{"compound": "MnTiPb2O6", "space_group": "P4/mmm", "system": "under biaxial strain of +2% in the (001) plane", "method": "DFT (PBE)", "average volume per atom [Å³ per atom]": 12}
{"compound": "ordered TiSi0.5Ge0.5", "space_group": "Pmmm", "method": "DFT-LDA", "average volume per atom [Å³ per atom]": 15}
{"compound": "Ni2CrVO6", "space_group": "P21/m", "method": "PBE+U", "average volume per atom [Å³ per atom]": 10}
{"compound": "NaK2AsCl6", "space_group": "Fm-3m", "method": "DFT (r2SCAN)", "average volume per atom [Å³ per atom]": 27}
{"compound": "B2 NiAl", "space_group": "Pm-3m", "system": "under biaxial strain of +1.5% in the (111) plane", "experiment": "unstrained NiAl (Pm-3m): volume = 11.96 Å³/atom (diffraction)", "method": "PET-MAD-S 1.6 (machine-learned potential)", "average volume per atom [Å³ per atom]": 12}
{"compound": "NiFe2", "space_group": "P-3m1", "system": "under biaxial strain of +2% in the (0001) plane", "method": "PET-OMat-S (machine-learned potential)", "average volume per atom [Å³ per atom]": 12}
{"compound": "NiAs-type CuSn", "system": "uniaxial strain ε = -3% along [0001]", "experiment": "unstrained CuSn (P63/mmc): volume = 19.33 Å³/atom (diffraction)", "method": "DFT-LDA", "average volume per atom [Å³ per atom]": 17}
{"compound": "beta-Si3N4", "space_group": "P63/m", "system": "-1.5% uniaxial strain along [0001]", "experiment": "unstrained Si3N4 (P63/m): volume = 10.39 Å³/atom (150 K, diffraction)", "method": "GFN1-xTB (tight binding)", "average volume per atom [Å³ per atom]": 11}
{"compound": "SnPbSSe", "space_group": "Amm2", "system": "uniaxial strain ε = -3% along [100]", "method": "rev-vdW-DF2", "average volume per atom [Å³ per atom]": 26}
{"compound": "Sr2TiBiO6", "space_group": "Fm-3m", "method": "SevenNet-0 (machine-learned potential)", "average volume per atom [Å³ per atom]": 14}
{"compound": "cubic double perovskite barium yttrium tantalate", "method": "LAK", "average volume per atom [Å³ per atom]": 16}
{"compound": "WMo2TiSe8", "space_group": "P-6m2", "method": "PBE+D3(BJ)", "average volume per atom [Å³ per atom]": 20}
{"compound": "Ca3SSe2", "space_group": "P-6m2", "system": "P-6m2 ordering, 38% unlike pairs", "method": "PET-MAD-S 1.6+D3(BJ) (machine-learned potential)", "average volume per atom [Å³ per atom]": 25}
{"compound": "GaFe3", "space_group": "I4/mmm", "experiment": "GaFe3 (Pm-3m): volume = 12.45 Å³/atom (diffraction)", "method": "PET-OMat-S (machine-learned potential)", "remark": "not the ground state; doubtful: it relaxed to a cell whose proportions differ from the given one's by over 8%", "average volume per atom [Å³ per atom]": 12}
{"compound": "ordered Hf0.25Zr0.75O2", "space_group": "I-42m", "method": "DFT (PBE)", "average volume per atom [Å³ per atom]": 11}
{"compound": "Nb2CuRu", "space_group": "P4/mmm", "method": "rev-vdW-DF2", "average volume per atom [Å³ per atom]": 16}
{"compound": "galena (PbS)", "space_group": "Fm-3m", "experiment": "volume = 25.91 Å³/atom (150 K, diffraction)", "method": "PET-OMAD-S (machine-learned potential)", "average volume per atom [Å³ per atom]": 26}
{"compound": "Pb3Nb2O8", "space_group": "C2", "method": "DFT (PBE)", "average volume per atom [Å³ per atom]": 17}
{"compound": "CuAu-ordered silver indium selenide", "space_group": "P-4m2", "experiment": "AgInSe2 (I-42d): volume = 27.27 Å³/atom (diffraction)", "method": "optB88-vdW", "average volume per atom [Å³ per atom]": 29}
{"compound": "LiNbO3-type zinc metagermanate", "space_group": "R3c", "method": "PET-MAD-S 1.6 (machine-learned potential)", "average volume per atom [Å³ per atom]": 9}
{"compound": "InYN2", "space_group": "P4/mmm", "method": "DFT (PBEsol)", "average volume per atom [Å³ per atom]": 14}
{"compound": "diplatinum silicide", "space_group": "I4/mmm", "system": "uniaxial strain ε = +1.5% along [001]", "experiment": "unstrained Pt2Si (I4/mmm): volume = 15.49 Å³/atom (diffraction)", "method": "CHGNet 0.3.0 (machine-learned potential)", "average volume per atom [Å³ per atom]": 16}
{"compound": "LaB6", "space_group": "Pm-3m", "system": "+1.5% uniaxial strain along [001]", "experiment": "unstrained LaB6 (Pm-3m): volume = 10.26 Å³/atom (diffraction)", "method": "PET-OMat-S (machine-learned potential)", "average volume per atom [Å³ per atom]": 10}
{"compound": "MoW3Se4Te4", "space_group": "Pm", "system": "uniaxial strain ε = +1.2% along [100]", "method": "rev-vdW-DF2", "average volume per atom [Å³ per atom]": 23}
{"compound": "SnSiO4", "space_group": "P21/c", "system": "at 8 GPa", "method": "DFT (PBEsol)", "average volume per atom [Å³ per atom]": 10}
{"compound": "SnPbSi2Ge4", "space_group": "I-4", "system": "+2% biaxial strain in the (001) plane", "method": "GFN1-xTB (tight binding)", "average volume per atom [Å³ per atom]": 27}
{"compound": "ordered Hf0.5Zr0.5N", "space_group": "C2/m", "method": "PET-MAD-S 1.6 (machine-learned potential)", "average volume per atom [Å³ per atom]": 12}
{"compound": "PbSnO2", "space_group": "Cmc21", "system": "under biaxial strain of +1.5% in the (001) plane", "method": "rev-vdW-DF2", "average volume per atom [Å³ per atom]": 19}
{"compound": "ordered Cd0.5Hg0.5Te", "space_group": "P3m1", "method": "PET-OMat-S (machine-learned potential)", "average volume per atom [Å³ per atom]": 37}
{"compound": "Ti2CrCo3", "space_group": "P63/mmc", "method": "DFT (PBE)", "average volume per atom [Å³ per atom]": 12}
{"compound": "ordered In0.25Ga0.75Te", "space_group": "P3m1", "system": "under biaxial strain of +3% in the (0001) plane", "method": "PBE+D3(BJ)", "average volume per atom [Å³ per atom]": 33}
{"compound": "ordered Sn0.25Ge0.75", "space_group": "R3m", "method": "SevenNet-0 (machine-learned potential)", "average volume per atom [Å³ per atom]": 27}